LiBaB9O15 (R-3c): calculated and measured properties

Volume: calculated: MS2 11.48 Å³/atom; LDA 11.04 Å³/atom; PBEsol 11.52 Å³/atom; PBE0 11.58 Å³/atom; optB86b-vdW 11.52 Å³/atom; rev-vdW-DF2 11.55 Å³/atom; vdW-DF-cx 11.57 Å³/atom; PBE 11.9 Å³/atom; r2SCAN 11.5 Å³/atom; r2SCAN+D3 11.38 Å³/atom; HSE06 11.58 Å³/atom; r2SCAN+D4 11.4 Å³/atom; RPBE 12.37 Å³/atom; AM05 11.72 Å³/atom | experiment: 11.43 Å³/atom (diffraction); 11.37 Å³/atom (293 K, diffraction)
Lattice constant c: calculated: HSE06+D3 16.98 Å; r2SCAN 17.06 Å; PBEsol 17.18 Å; PBE 17.23 Å; revPBE+D3 17.12 Å; rVV10 17.14 Å; SCAN 17 Å; r2SCANh 17.03 Å; HSE06 17.07 Å; PBE0 17.1 Å; RPBE 17.38 Å; LDA 17.01 Å; LAK 16.95 Å; r2SCAN+D4 17.02 Å | experiment: 17.067 Å (diffraction); 17.033 Å (293 K, diffraction)
Lattice constant a: calculated: SCAN 11 Å; HSE06 11.05 Å; PBE+D3 11.05 Å; PBEsol 10.99 Å; PBE0 11.04 Å; optB88-vdW 11.02 Å; MS2 11.04 Å; HSEsol 10.93 Å; vdW-DF3-opt2 10.99 Å; LDA 10.81 Å; r2SCAN 11.02 Å; PBE 11.15 Å; RPBE 11.33 Å; revPBE+D3 11.1 Å | experiment: 10.964 Å (293 K, diffraction); 10.982 Å (diffraction)